tetragonal Zr2PdZn2 (P4/mbm) by r2SCAN meta-GGA -> atomic volume 17.7 A^3/atom
Hf3ZrC2Te2 (P3m1) by r2SCAN meta-GGA -> atomic volume 17.7 A^3/atom
Li2BaS2 (I4/mmm) by r2SCAN meta-GGA -> atomic volume 20.3 A^3/atom
monoclinic Ag3In2Sn2 (C2/m) by r2SCAN meta-GGA -> atomic volume 23.2 A^3/atom
monoclinic CsKCrO4 (P2_1/m) by r2SCAN meta-GGA -> atomic volume 19.1 A^3/atom
Ti2NbMn (P4/mmm) by r2SCAN meta-GGA -> atomic volume 15.4 A^3/atom
SrMgPdSn2 (P4/nmm) by r2SCAN meta-GGA -> atomic volume 25.4 A^3/atom
triclinic YCuW2O8 (P-1) by r2SCAN meta-GGA -> atomic volume 12.9 A^3/atom [measured: YCuW2O8 (P1): volume 12.59 Å³/atom (diffraction)]
NbNi9Ga2 (P4/mmm) by r2SCAN meta-GGA -> atomic volume 11.4 A^3/atom
RbCrP2Se6S (C2) by r2SCAN+rVV10 -> atomic volume 26.9 A^3/atom
Ni5B3 (I4/mcm) by r2SCAN meta-GGA -> atomic volume 8.4 A^3/atom
orthorhombic K2GeP2 (Ibam) by r2SCAN+rVV10 -> atomic volume 27.9 A^3/atom
monoclinic PtAg2Ga8 (C2/m) by r2SCAN meta-GGA -> atomic volume 17.9 A^3/atom
orthorhombic CsSbPoO6 (Imma) by r2SCAN meta-GGA -> atomic volume 16.1 A^3/atom
CdBeTe2 (Pmn21) by r2SCAN+rVV10 -> atomic volume 27.9 A^3/atom
orthorhombic Co6ZnAl5 (Cmmm) by r2SCAN meta-GGA -> atomic volume 11.3 A^3/atom
C5H9Al3FN2O12P3 (P-1) by r2SCAN+rVV10 -> atomic volume 10.6 A^3/atom [measured: volume 10.82 Å³/atom (150 K, diffraction)]
tetragonal Ba2Au4In3Bi (P-4m2) by r2SCAN meta-GGA -> atomic volume 27.3 A^3/atom
orthorhombic La6Cu8P8O3 (C222) by r2SCAN meta-GGA -> atomic volume 17.1 A^3/atom
PbCuVO4(OH) (Pnma) by r2SCAN+U -> atomic volume 12.0 A^3/atom [measured: volume 12.01 Å³/atom (diffraction)]
FrAuThTe3 (Cmcm) by r2SCAN+rVV10 -> atomic volume 37.1 A^3/atom
monoclinic Rb2MoO2S2 (C2/c) by r2SCAN+rVV10 -> atomic volume 24.5 A^3/atom
monoclinic Ca3In4Al2 (C2/m) by r2SCAN meta-GGA -> atomic volume 25.8 A^3/atom
trigonal Ta10Ga6C (P-31m) by r2SCAN meta-GGA -> atomic volume 15.8 A^3/atom
monoclinic LiTlYBr5 (C2/c) by r2SCAN+rVV10 -> atomic volume 32.6 A^3/atom
NaTlRuF6 (P312) by r2SCAN meta-GGA -> atomic volume 18.0 A^3/atom
monoclinic Ba6Au3Bi (P2_1/m) by r2SCAN meta-GGA -> atomic volume 43.0 A^3/atom
rhombohedral FrSr2IO6 (R3) by r2SCAN meta-GGA -> atomic volume 18.2 A^3/atom
YPt3Sb (I4mm) by r2SCAN meta-GGA -> atomic volume 20.2 A^3/atom
tetragonal MgPt7Sb2P2 (I4/mmm) by r2SCAN meta-GGA -> atomic volume 18.3 A^3/atom
hexagonal KZn4SbO7 (P6_3mc) by r2SCAN meta-GGA -> atomic volume 12.5 A^3/atom [measured: volume 12.50 Å³/atom (293 K, diffraction)]
rhombohedral Li4SmTb3Se8 (R-3m) by r2SCAN meta-GGA -> atomic volume 23.6 A^3/atom